DFT results

1. Yb$_3$Ge$_5$ (P$\bar{6}$2m): DFT-r2SCAN volume 21.4 A^3/atom
2. CuRhGeS4 (Imma): DFT-r2SCAN volume 17.3 A^3/atom
3. FePdSbO$_6$ (P$\bar{3}$1c): r2SCAN+U volume 10.9 A^3/atom
4. BaAg$_2$SnSe$_3$S (P1): r2SCAN+rVV10 volume 27.0 A^3/atom
5. Rb$_2$LiFeF$_6$ (Fm$\bar{3}$m): r2SCAN+U volume 13.8 A^3/atom [experiment: Rb2LiFeF6 (R-3m): volume = 14.37 Å³/atom (diffraction)]
6. Nd3OsO7 (Cmcm): DFT-r2SCAN volume 14.0 A^3/atom
7. Au$_3$TaTe$_4$ (P$\bar{4}$3m): r2SCAN+rVV10 volume 30.0 A^3/atom
8. LiUO$_2$(BO$_3$) (P2$_1$/c): DFT-r2SCAN volume 12.6 A^3/atom [experiment: volume = 12.58 Å³/atom (diffraction)]